DFT results

IrCo4Al5 (P4/mmm) by DFT-r2SCAN -> average volume per atom 11.7 Å³ per atom
Pd7Cu4Ga (P-3m1) by r²SCAN+rVV10 -> average volume per atom 13.5 Å³ per atom
HgSrO2 (R-3m) by DFT-r2SCAN -> average volume per atom 20.2 Å³ per atom [observed: HgSrO2 (P3221): volume = 20.14 Å³/atom (diffraction)]
Mg5TiIr6 (Immm) by DFT-r2SCAN -> average volume per atom 14.7 Å³ per atom
Nb3B2 (P4/mbm) by PET-OMat-S (machine-learned potential) -> average volume per atom 12.9 Å³ per atom
Ni2ZnAl2 (P-3m1) by DFT-PBEsol -> average volume per atom 13.4 Å³ per atom
SrCaIn2Al2Te4Se4 (P2) by DFT-PBEsol -> average volume per atom 30.0 Å³ per atom
Ca2ScAgTe4 (P2/m) by TPSS -> average volume per atom 29.5 Å³ per atom
NbMo2 (I4/mmm) by optPBE-vdW -> average volume per atom 16.6 Å³ per atom
IrAl3 (Cmcm) by DFT-PBEsol -> average volume per atom 15.0 Å³ per atom
PbZnTe2 (P3m1) by r²SCAN+D3(BJ) -> average volume per atom 34.5 Å³ per atom
AgNCO (P21/m) by rVV10 -> average volume per atom 15.0 Å³ per atom [observed: volume = 14.89 Å³/atom (diffraction)]